W9In in P4/mmm by DFT-r2SCAN -> theoretical bandgap energy 0.00 eV
orthorhombic LiCaSi₂ in Pnma by DFT-PBE -> theoretical bandgap energy 0.00 eV
orthorhombic Na₂Ta₃W₆H₁₁ in Imm2 by DFT-r2SCAN -> theoretical bandgap energy 0.00 eV
hexagonal ZrBe₅ in P6/mmm, spin polarization neglected by DFT-r2SCAN -> theoretical bandgap energy 0.00 eV
trigonal Mg₂NCl in P3m1 by DFT-HSE06 -> theoretical bandgap energy 3.01 eV
rhombohedral SrCaSn₂N₄ in R3̄m by evGW0 -> theoretical bandgap energy 2.41 eV
tetragonal TlAgS in P4/nmm by r2SCAN+rVV10 -> theoretical bandgap energy 0.76 eV
AgAlS2 in P3m1 by DFT-HSE06 -> theoretical bandgap energy 2.86 eV [lab value: AgAlS2 (I-42d): band gap 3.19 eV (single crystal, 300 K, thermoreflectance)]
monoclinic SbHCl₂ in P2₁/m by r2SCAN+D4 -> theoretical bandgap energy 3.13 eV
tetragonal double perovskite Sr₂ZnWO₆ by HSEsol -> theoretical bandgap energy 4.64 eV
monoclinic RePSe in P2₁/c by DFT-HSE06 -> theoretical bandgap energy 0.00 eV
cubic Rb₂SeCl₆ in Fm3̄m by DFT-HSE06 -> theoretical bandgap energy 3.12 eV
tetragonal LuScCuZn in P4/nmm by DFT-PBEsol -> theoretical bandgap energy 0.00 eV
KFeO2 in P3121 by DFT-HSE06 -> theoretical bandgap energy 4.48 eV
Ba2CaI6 in Fm-3m by DFT-HSE06 -> theoretical bandgap energy 3.39 eV
rhombohedral BaAlBO₄ in R3c by DD-r2SCANH with spin-orbit coupling -> theoretical bandgap energy 7.92 eV
orthorhombic PbCdOF₂ in Cmcm by r2SCAN+rVV10 -> theoretical bandgap energy 2.37 eV
LaFeNi4 in P6/mmm by DFT-r2SCAN -> theoretical bandgap energy 0.00 eV
KNaS in Pnma by DFT-HSE06 -> theoretical bandgap energy 3.70 eV
hexagonal MnOsAs in P6̄2m by DFT-r2SCAN -> theoretical bandgap energy 0.00 eV
trigonal AgI in P3̄m1 by DFT-HSE06 -> theoretical bandgap energy 2.56 eV [lab value: AgI (phase not stated): band gap 2.8 eV (298 K)]
Al2Se3 in Cc by HSEsol -> theoretical bandgap energy 2.95 eV [lab value: Al2Se3 (defect wurtzite, P63mc): band gap 3.1 eV (300 K)]
orthorhombic NdZn in Cmcm by DFT-r2SCAN (remark: 4f levels left out) -> theoretical bandgap energy 0.00 eV
rhombohedral Hf₂Ni₂Be₁₅ in R3̄m by DFT-r2SCAN -> theoretical bandgap energy 0.00 eV
orthorhombic Cs₂Na₃InTe₄ in C222 by DFT-PBE -> theoretical bandgap energy 1.43 eV
trigonal AgScP₂S₆ in P3̄1c by DFT-r2SCAN -> theoretical bandgap energy 2.24 eV
rhombohedral BaZr(BO₃)₂ in R3̄m, start: r²SCAN by GW (G0W0 from r2SCAN) -> theoretical bandgap energy 6.68 eV
epsilon-FeO(OH) by DFT-HSE06 -> theoretical bandgap energy 3.25 eV
tetragonal RhTaO₄ in I4₁md by DFT-HSE06 -> theoretical bandgap energy 2.73 eV
rhombohedral BeB₂O₃F₂ in R3 by an optimally tuned hybrid -> theoretical bandgap energy 12.40 eV
Cs2KZn3As3 in P-62m by DFT-HSE06 -> theoretical bandgap energy 1.10 eV
hexagonal V₂Be₃As in P6₃/mmc by DFT-r2SCAN -> theoretical bandgap energy 0.00 eV